Computed values

N-phase sodium niobate, (11-20) slab, film thickness 5.4 Å by PBE -> computed smallest direct gap 3.397 eV [observed: bulk NaNbO3 (Pbcm): smallest direct gap 4.45 eV (295 K, spectroscopic ellipsometry)]
chalcopyrite zinc tin arsenide [I-42d], (110) slab, film thickness 8.3 Å by HSE06 -> computed smallest direct gap 1.459 eV [observed: bulk ZnSnAs2 (I-42d): band gap 0.7 eV (polycrystal, thermal gap from Arrhenius slope of high-temperature conductivity)]
wurtzite beryllium telluride, (11-20) slab, film thickness 16.0 Å by HSE06 -> computed smallest direct gap 2.978 eV [observed: bulk BeTe (F-43m): smallest direct gap 4.1 eV (298 K)]
YAl3N4 [P3m1] by HSE06 -> computed smallest direct gap 3.796 eV